DFT results

Crystal & Symmetry & System & Method & Remark & Result & lab value \\
\hline
CrFeNi2 & Pmmm & - & MACE-MPA-0 (machine-learned potential) & - & average volume per atom 11.4 Å³/atom & - \\
In$_3$GaSe$_2$S$_2$ & R3m, rhombohedral & ε$_{biax}$ = -1.5% in the (0001) plane, all other strains zero & PBE+D3(BJ) & - & theoretical band gap E$_g$ 0.83 eV & - \\
ZrBeSi & P6$_3$/mmc, hexagonal & ε$_{biax}$ = -3% in the (11-20) plane & SCAN & - & lowest optical-branch frequency at the BZ center (negative for an imaginary mode) 190.4 cm^-1 & - \\
alpha-Ta2C & P-3m1 & +2% biaxial strain in the (0001) plane & GGA-PBEsol & - & near-Fermi-level density of states (DOS, window half-width ≈ 0.2 eV) 0.252 states/eV per atom; average Fermi velocity 3.965 10⁵ m/s; elastic strain energy 18.19 meV/atom; direction-averaged in-plane stress σ$_{ip}$ (positive for tension) 10.69 GPa & - \\
10H-SiC & P3m1 & -1.2% uniaxial strain along [0001] & GGA-PBEsol & - & average lateral strain 0.125 % & - \\
FeNi$_2$Pt & Pmmm, orthorhombic & - & PET-OMat-S (machine-learned potential) & - & compression modulus 188 GPa & - \\
InAl$_3$O$_6$ & Pm, monoclinic & - & SevenNet-0 (machine-learned potential) & - & average volume per atom 11.1 Å³/atom & - \\
MgGePSb & R3m & - & GGA-PBE & - & near-Fermi-level density of states (DOS, window half-width ≈ 0.2 eV) 0.585 states/eV per atom & - \\
Bi2FeAlO6 & R3 & - & vdW-DF-C09 & doubtful: it includes the strain energy of another functional's geometry & formation enthalpy -1.84 eV atom⁻¹ & - \\
TaNbSb$_2$O$_{10}$ & Pm, monoclinic & ε$_{biax}$ = +1.5% in the (100) plane & GLLB-SC & - & hole effective mass (harmonic mean over directions) 2.474 mₑ & - \\
RuNiBr6 & - & sheet & GGA-PBEsol & doubtful & average nearest-neighbor distance 2.445 Å; thickness excluding van der Waals radii 2.753 Å; unit-cell parameter a 6.253 Å; Br-site bond length averaged over the 2 nearest neighbours 2.454 Å & - \\
Au$_3$PdSn$_4$ & P2/m, monoclinic & +2% axial strain in the [100] direction & WC & - & near-Fermi-level density of states (DOS, window half-width ≈ 0.2 eV) 0.338 states/eV per atom & - \\
Mg2LaTe3F & P-6m2 & - & PET-MAD-S 1.6 (machine-learned potential) & - & G$_{Hill}$ 30.26 GPa; Hill Young's modulus E$_H$ 76.98 GPa; C$_{11}$ 108.7 GPa; C$_{12}$ 45.61 GPa; C$_{13}$ 26.92 GPa; C$_{33}$ 94.59 GPa & - \\
lithium iodide (LiI) & Fm-3m, cubic & at p = 3 GPa & GGA-PBE & - & average volume per atom 24.3 Å³/atom & LiI (Fm-3m) at ambient pressure: volume = 27.00 Å³/atom (diffraction) \\
Li2AgBi & Cmcm & - & GGA-PBE & - & average volume per atom 21.8 Å³/atom & Li2AgBi (F-43m): volume = 19.10 Å³/atom (diffraction) \\
Ga$_2$Al$_2$N$_3$Sb & P3m1, trigonal & - & PET-OMat-S (machine-learned potential) & - & C$_{44}$ 17.83 GPa & - \\
Ga$_5$P$_2$As$_3$ & R3m, rhombohedral & - & r²SCAN & - & theoretical band gap E$_g$ 1.36 eV & GaAs0.6P0.4 (alloy, F-43m): band gap = 1.91 eV (300 K) \\
Ge$_4$SSe$_3$ & Pm, monoclinic & +1.2% axial strain in the [100] direction & LDA & - & average volume per atom 20.9 Å³/atom & - \\
rhombohedral Sb & R-3m & at 6 GPa & GGA-PBE & - & average volume per atom 28.5 Å³/atom & Sb (R-3m) at ambient pressure: volume = 30.14 Å³/atom (diffraction) \\
ZnZr$_2$ & I4/mmm, tetragonal & - & RPBE & - & near-Fermi-level density of states (DOS, window half-width ≈ 0.2 eV) 1.093 states/eV per atom; average Fermi velocity 3.148 10⁵ m/s & - \\
α-trimagnesium diantimonide & - & ε$_{biax}$ = -0.75% in the (0001) plane & r²SCAN & - & lowest optical-branch frequency at the BZ center (negative for an imaginary mode) 78.99 cm^-1 & - \\
PbSi2CGe2 & P3m1 & - & PW91 & doubtful & near-Fermi-level density of states (DOS, window half-width ≈ 0.2 eV) 0.319 states/eV per atom & - \\
ScGaN$_2$ & R-3m, rhombohedral & using the ScAlN$_2$ cell parameters & GGA-PBEsol & - & lowest optical-branch frequency at the BZ center (negative for an imaginary mode) 157.1 cm^-1; mean electronic dielectric constant ε$_∞$ 8.748 & - \\
iron monosilicide (FeSi) & P6$_3$/mmc, hexagonal & initial structure: NiAs type & GGA-PBE & doubtful & net spin moment 0.28 μB/atom & FeSi (phase not stated): saturation moment per atom = 0.1 μB (5 K, disordered alloy, per Fe atom, magnetisation measurements) \\
Hf$_2$ZrC$_2$N & P3m1, trigonal & ε$_{biax}$ = -1.2% in the (0001) plane & PET-OMat-S (machine-learned potential) & - & average volume per atom 12.2 Å³/atom & - \\
2H-copper(I) gallium oxide & - & - & PBE+D3(BJ) & - & theoretical band gap E$_g$ 0.87 eV & CuGaO2 (phase not stated): optical gap = 3.6 eV (direct absorption edge, at F and L points) \\
calcite-type indium(III) borate & - & ε$_{biax}$ = -4.5% in the (10-10) plane & r²SCAN & - & average volume per atom 10.0 Å³/atom & unstrained InBO3 (R-3c): volume = 10.36 Å³/atom (296 K, diffraction) \\
ZrReS2Te2 & P-6m2 & - & rev-vdW-DF2 & - & near-Fermi-level density of states (DOS, window half-width ≈ 0.2 eV) 0.965 states/eV per atom & - \\
K$_2$VCS & P-6m2, hexagonal & - & SevenNet-0 (machine-learned potential) & without LO-TO splitting & highest Γ-point phonon frequency 509 cm^-1 & - \\
PbHgZn3S5 & R3m & - & SevenNet-l3i5+D3(BJ) (machine-learned potential) & - & average volume per atom 23.1 Å³/atom & - \\
YSc$_6$N$_7$ & R-3m, rhombohedral & ε$_{biax}$ = -1.5% in the (0001) plane & GGA-PBEsol & - & unit-cell parameter a 3.155 Å; length of lattice vector c 55.31 Å; density ρ 4.773 g/cc; average nearest-neighbor distance 2.240 Å; minimum distance from Y to its nearest neighbors 2.337 Å; first-shell Y bond distance (max.) 2.337 Å & - \\
H₂HgGeO₄ & Pmc2₁ & in the H₂HgSiO₄ lattice & GGA-PBEsol & doubtful: a control may not isolate what it is meant to, or may not be quite as described & theoretical min. direct gap 0.667 eV & - \\